Computed values

Within GFN1-xTB (tight binding), anatase (TiO₂) is found to have a volume of 10.2 Å³/atom. When TiO2 (I41/amd) is measured, the volume is 11.37 Å³/atom (298 K, diffraction).
Within DFT-r2SCAN, K₂NaBi in P6₃/mmc, #194 (under biaxial strain of -3% in the (0001) plane) is found to have a volume of 37.8 Å³/atom.
Within DFT-r2SCAN, HfZr₂Pt₃Ni₃Zn₃ in Imm2, #44 is found to have a volume of 15.2 Å³/atom.
HfTeCl₂ in R3m, #160 was studied in PBEsol+D3(BJ)+SOC, where its volume equals 21.0 Å³/atom.
ReWS2Se2 in Cm was studied in rVV10, where its volume equals 19.9 Å³/atom.
scheelite-type PbWO4 in I41/a was studied in PET-OMat-S (machine-learned potential), where its volume equals 15.8 Å³/atom. As measured, PbWO4 (I41/a) has a volume of 14.81 Å³/atom (290 K, diffraction).
W2NbIr in Ama2 was studied in DFT-r2SCAN, where its volume equals 16.0 Å³/atom.
LaMoGeN in P4/nmm, #129 was studied in DFT-HSE06, where its volume equals 17.5 Å³/atom.